First-principles data

CdSb₂ (100) surface (Pna2₁), 5.7 Å film by PBE+D3(BJ) => ionization potential (IP) 4.5 eV
β-Ga2O3 (C2/m), (100) surface, 11.8 Å film by LDA => E_vac − E_CBM 4.9 eV; vs experiment: electron affinity 4 eV (single crystal, (100) face, photoemission spectroscopy)